First-principles data

formula, symmetry, case, functional, remark, result, lab value
Sc2GeHfO7, Cm, "+2% biaxial strain in the (001) plane, other dimensions held", revTPSS, doubtful, directional harmonic mean hole mass ⟨1/mh*⟩⁻¹ 4.167 mₑ, -
C54 TiSi2, Fddd, +2% uniaxial strain along [001], PBEsol, -, mean atomic volume 14 Å³ per atom, unstrained TiSi2 (Fddd): volume 14.14 Å³/atom (diffraction)